β-tin(IV) nitride; PET-OMat-S (machine-learned potential); elastic constant C44: 20.21 GPa; Poisson's ratio (Hill average): 0.376; Vickers hardness (empirical estimate): 4.481 GPa; longitudinal speed of sound in a polycrystal: 5.113 km/s; transverse speed of sound in a polycrystal: 2.280 km/s; elastic Debye temperature: 297.1 K; vs experimental value: Sn3N4 (Fd-3m): nanoindentation hardness 13 GPa (polycrystal, load 0.003 N, nanoindentation)
chalcopyrite ZnGeAs2 in I-42d; PBE; elastic constant C44: 47.84 GPa; Poisson's ratio (Hill average): 0.245; longitudinal speed of sound in a polycrystal: 4.643 km/s; transverse speed of sound in a polycrystal: 2.700 km/s; elastic Debye temperature: 311.4 K; vs experimental value: transverse speed of sound 2.73 km/s, Debye temperature 263 K (from elastic constants)
InSc2AlO6 in R3; MACE-MPA-0 (machine-learned potential); elastic constant C44: 80.82 GPa; highest zone-centre vibration of the computed cell: 631.2 cm⁻¹; Poisson's ratio (Hill average): 0.286; longitudinal speed of sound in a polycrystal: 7.653 km/s; transverse speed of sound in a polycrystal: 4.193 km/s; elastic Debye temperature: 619.1 K
MgHgSeTe in R3m, rhombohedral; SevenNet-0 (machine-learned potential); elastic constant C44: 10.20 GPa; Poisson's ratio (Hill average): 0.370; longitudinal speed of sound in a polycrystal: 3.057 km/s; transverse speed of sound in a polycrystal: 1.390 km/s; elastic Debye temperature: 146.6 K
InGaNAs in R3m; PET-OMat-S (machine-learned potential); elastic constant C44: 29.43 GPa
SnGeSTe in R3m, rhombohedral; PET-OMat-S (machine-learned potential); elastic constant C44: 22.74 GPa; Poisson's ratio (Hill average): 0.263
W4Cr in R-3m, rhombohedral; PET-OMat-S (machine-learned potential); elastic constant C44: 128.0 GPa; Poisson's ratio (Hill average): 0.300; longitudinal speed of sound in a polycrystal: 5.106 km/s; transverse speed of sound in a polycrystal: 2.729 km/s; elastic Debye temperature: 365.2 K
MnNiTe2 in R-3m, rhombohedral; PET-OMat-S (machine-learned potential); elastic constant C44: 39.33 GPa